Calculated properties

Calculations on Pb2TiSnO6 (Pmm2) (at 4 GPa) with PW91 yield a calculated minimum direct band gap of 2.367 eV.

With HSE06@PBE, we obtain for TaNbO5 (P2/m, no. 10) (-2.25% [010] uniaxial strain) a calculated minimum direct band gap of 4.694 eV.

In the lab, unstrained GeS0.5Se0.5 (alloy, Pnma) shows a smallest direct gap of 1.38 eV (polarised absorption and photoreflectance). With GW (G0W0@PBE), we obtain for ordered GeS0.5Se0.5 (Pmn21, no. 31) (-1.2% (010) biaxial strain) a calculated minimum direct band gap of 1.231 eV.

In the lab, GeO2 (P42/mnm) shows a band gap of 4.6 eV (rutile). With DFT-PBEsol, we obtain for rutile GeO2 (P42/mnm) a calculated minimum direct band gap of 1.157 eV.

With DFT (LDA), we obtain for SnSiO4 (C2221) a calculated minimum direct band gap of 2.790 eV.

With DFT-PBEsol, we obtain for ordered Sn0.2Si0.8C (R3m, no. 160) (-0.75% (10-10) biaxial strain) a calculated minimum direct band gap of 2.344 eV.

With GW (G0W0@PBE), we obtain for ordered In0.25Al0.75N (P3m1, no. 156) (under 15 GPa) a calculated minimum direct band gap of 2.816 eV.

With DFT-HSE06, we obtain for ordered Si1.5Ge0.5C (Cc, no. 9) (+2.4% (001) biaxial strain) a calculated minimum direct band gap of 0.916 eV.